Computed values

Task: estimate the PBE+D3 result for LuF3 (P-3c1) (remark: doubtful).
Answer: hole mass (harmonic mean over directions) 3.088 m_e

Q: What does DFT-PBEsol give for V4SrCs2O12 (P4/mmm) ([001] axis strained uniaxially by -3%)?
A: The hole mass (harmonic mean over directions) is 2.352 m_e, the energy relative to the unstrained cell is 3.582 meV/atom and the uniaxial stress, positive in tension is -1.972 GPa.

Q: What does DFT-PBE give for NbTaO5 (P2_1/m) (+0.8% biaxial strain parallel to (001))?
A: The hole mass (harmonic mean over directions) is 2.367 m_e, the energy relative to the unstrained cell is 1.196 meV/atom and the mean in-plane stress, positive in tension is 1.918 GPa.

Q: What does DFT-PBE give for a sheet of Ga3TeSeS (+0.75% biaxial strain in its plane)?
A: The hole mass (harmonic mean over directions) is 2.748 m_e.

Q: What does PBE+D3(BJ) give for TiS3 (P2_1/m) (remark: doubtful: the gap is so narrow that the bands may be inverted)?
A: The hole mass (harmonic mean over directions) is 0.549 m_e.
In the lab, TiS3 (P21/m) shows a hole mass of 0.37 m_e (along a, nano-ARPES).

Q: What does DFT-PBEsol give for Ba2BiTaO6 (R-3) (-1.6% biaxial strain in the (0001) plane)?
A: The hole mass (harmonic mean over directions) is 0.399 m_e and the mean in-plane stress, positive in tension is -3.636 GPa.

Task: estimate the DFT-PBEsol result for GaAs.
Answer: hole mass (harmonic mean over directions) 0.065 m_e
Measurements on it find a hole mass of 0.5 m_e (averaged).

Q: What does DFT (r2SCAN) give for beta-quartz SiO2 (remark: doubtful)?
A: The hole mass (harmonic mean over directions) is 3.009 m_e.

Q: What does DFT-PBE give for NbTaSc2O8 (Immm)?
A: The hole mass (harmonic mean over directions) is 2.108 m_e.

Q: What does DFT (r2SCAN) give for ordered Sc0.5In0.5N (R-3m)?
A: The hole mass (harmonic mean over directions) is 0.430 m_e.

Q: What does optB88-vdW give for 2H-WS2 (P63/mmc)?
A: The hole mass (harmonic mean over directions) is 0.690 m_e.
Experiment gives WS2 (single-layer 2H, P63/mmc) a hole mass of 0.45 m_e (monolayer, doped, 85 K, ARPES).

Q: What does PBE+D3 give for ordered Ga0.25Al0.75N (P-43m) (+0.8% biaxial strain parallel to (001))?
A: The hole mass (harmonic mean over directions) is 0.628 m_e.

Q: What does DFT (r2SCAN) give for Li2VNbO6 (R3)?
A: The hole mass (harmonic mean over directions) is 2.057 m_e.

Task: estimate the revPBE result for NbTaK2O6 (P4mm).
Answer: hole mass (harmonic mean over directions) 1.565 m_e

Q: What does DFT-PBEsol give for AlInO3 (R3c)?
A: The hole mass (harmonic mean over directions) is 2.684 m_e.

Task: estimate the DFT-PBEsol result for ordered Hf0.5Zr0.5O2 (Pc) (under an applied pressure of 4 GPa) (remark: doubtful).
Answer: hole mass (harmonic mean over directions) 2.382 m_e

Task: estimate the DFT-PBEsol result for Ca2TeSeO6 (Pm) (remark: doubtful).
Answer: hole mass (harmonic mean over directions) 0.550 m_e

Q: What does mBJ give for WSnLi2O6 (R3)?
A: The hole mass (harmonic mean over directions) is 4.059 m_e.

Q: What does DFT-PBEsol give for γ-CuI (F-43m)?
A: The hole mass (harmonic mean over directions) is 0.370 m_e.
Experiment gives CuI (F-43m) a hole mass of 1.4 m_e (γ).

Q: What does DFT (LDA) give for ScGe2SbS5 (P3m1)?
A: The hole mass (harmonic mean over directions) is 0.540 m_e.

Task: estimate the DFT-PBEsol result for ZrGeSi4N8 (Pm).
Answer: hole mass (harmonic mean over directions) 1.276 m_e

Q: What does DFT-PBE give for cubic ZrO2 (Fm-3m)?
A: The hole mass (harmonic mean over directions) is 0.713 m_e.

Q: What does PBE+D3(BJ) give for ordered GaTe0.5Se0.5 (P-6m2) ([1-100] axis strained uniaxially by -2%) (remark: doubtful: the gap is so narrow that the bands may be inverted)?
A: The hole mass (harmonic mean over directions) is 0.107 m_e.

Task: estimate the DFT (r2SCAN) result for ordered Sn0.5Si0.5O2 (C222_1) (remark: doubtful).
Answer: hole mass (harmonic mean over directions) 3.932 m_e